Simulation summary

PET-OMat-S (machine-learned potential) run on trigonal Mg₂ZrN₂ in P-3m1, -1% uniaxial deformation along [0001] finished: energy relative to the unstrained cell = 0.687 meV/atom, uniaxial stress, positive in tension = -1.596 GPa
DFT (PBEsol) run on monoclinic AlNbO4 in C2/m finished: energy of formation = -2.90 eV per atom
DFT (PBEsol) run on rhombohedral Zr₂InC in R-3m finished: bulk modulus = 127 GPa [experimental value: Zr2InC (211 MAX phase, hexagonal, P63/mmc): bulk modulus = 127 GPa (powder, high-pressure XRD in DAC)]
r2SCAN meta-GGA run on orthorhombic IrRh₂Al₄ in Cmmm finished: resistivity at 300 K = 12.2 μΩ cm